WC gives PtCoGeSi [Pm] (in the CoNiGeSi lattice) a density of states N(E) averaged over approximately E_F ± 0.2 eV of 0.253 states/eV per atom.

DFT (r2SCAN) gives AlGaSc₃N₅ [I4mm] (+1.5% equibiaxial strain in (001), other strain components zero) a hole effective mass m_h* harmonically averaged over directions of 0.346 m0, an E_strain of 6.933 meV atom⁻¹ and a mean in-plane stress σ_∥ (positive = tensile) of 7.029 GPa.

PW91 gives CuAg₃Cl₂Br₂ [R3̄m] (under an applied pressure of 2 GPa) (remark: doubtful: the gap is so narrow that the bands may be crossed or inverted) a computed energy band gap of 0.1 eV.

PET-MAD-S 1.6+D3(BJ) (machine-learned potential) predicts that ZrSi3O8 [Fmm2] has a volume of 20 Å^3/atom.

DFT-PBEsol predicts that Zr₂SrBaO₆ [Amm2] (-0.5% biaxial strain parallel to (001)) (remark: doubtful) has a hole effective mass m_h* harmonically averaged over directions of 1.252 m0.

As measured, unstrained Ni3Mn (Cu3Au type, Pm-3m) has a saturation moment per atom of 1.1 μB (0 K, ordered). DFT (r2SCAN) predicts that Cu3Au-type Ni₃Mn (+1% equibiaxial strain in (111), other strain components zero) has a net magnetization of 1.4 Bohr magnetons per atom.

PET-MAD-S 1.6 (machine-learned potential) gives SnGeSi4 [C2221] a formation energy per atom of 0.1 eV per atom.

DFT (r2SCAN) gives Si8C3Ge5 [Pm] (at 8 GPa) a lattice constant a of 5.858 Å, a unit-cell edge length b of 3.571 Å, a lattice constant c of 12.28 Å, a mass density of 4.033 g/cm3, an average nearest-neighbor distance of 2.075 Å and a shortest C–neighbor distance in the first coordination shell of 1.873 Å.

DFT-PBE predicts that FeSi-type RuSi [P213] (remark: without LO-TO splitting) has an ω_max(Γ) of 436 cm⁻¹.

PET-OMAD-S (machine-learned potential) gives AlLiPBr [R3m] a stiffness matrix element C11 of 34.02 GPa, a stiffness matrix element C12 of 45.88 GPa, a stiffness matrix element C13 of 8.73 GPa, a stiffness matrix element C33 of 29.27 GPa and a stiffness matrix element C44 of 2.12 GPa.

Experiment gives unstrained SnSe2 (P-3m1) a smallest direct gap of 1.62 eV (optical measurement). GW (G0W0@PBE) gives 1T-SnSe₂ [P3̄m1] (+1% biaxial strain parallel to (0001)) a computed minimum direct band gap of 1.041 eV.

AM05 gives NiPd₂RuGe₂ [P4̄m2] (+1% biaxial strain parallel to (001)) a density of states N(E) averaged over approximately E_F ± 0.2 eV of 0.765 states/eV per atom.

RPBE gives BiLiCs₂Br₆ [Fm3̄m] (+1% uniaxial strain parallel to [111]) (remark: doubtful) a m_e* of 0.51 m0.

DFT (LDA) predicts that In₂NAs [P3m1] has a density of states N(E) averaged over approximately E_F ± 0.2 eV of 0.177 states/eV per atom.

DFT (r2SCAN) gives Pb₅S₄Se [C2/m] (+1.5% biaxial strain parallel to (001)) a first-shell S bond distance (max.) of 3.043 Å and a strain perpendicular to the (001) plane of -1.081 %.

DFT-PBEsol gives Ni₃Ru₅ [Pmm2] (-3.6% biaxial strain parallel to (001)) a volume of 12 Å^3/atom.

rigid-ion Morse (force field) gives TiZrBa₂O₆ [P4/mmm] a volume of 14 Å^3/atom.

SevenNet-0 (machine-learned potential) gives CaSr₂O₃ [P3̄m1] (-2.4% biaxial strain parallel to (0001)) a volume of 16 Å^3/atom.

DFT (r2SCAN) predicts that Zr₂LaKSe₆ [P4/mmm] (under an applied pressure of 1.5 GPa) has a computed minimum direct band gap of 0.651 eV.

PET-OMat-S (machine-learned potential) predicts that Ti₃ZrO₈ [C222] has a volume of 12 Å^3/atom.

rev-vdW-DF2 gives Ge₂Ga₂Te₅ [P3̄m1] a volume of 27 Å^3/atom.

HSE06@PBE gives a two-dimensional (2D) nanosheet of GeBi₂SeTe₃ (remark: doubtful: the step to a band edge, which was taken from another method's bands, may not hold here) a computed energy band gap of 0.6 eV.

DFT (r2SCAN) predicts that Al₆Pt₆W [Cm] (-3% biaxial strain parallel to (001)) has a density of states N(E) averaged over approximately E_F ± 0.4 eV of 0.405 states/eV per atom.

PBE+D4 gives Li₂NaSb [Fm3̄m] a formation energy per atom of -0.6 eV per atom.